formula, space group, theory, theoretical smallest direct gap [eV], experiment
MgTe, F-43m, TASK, 4.697, band gap = 3.6 eV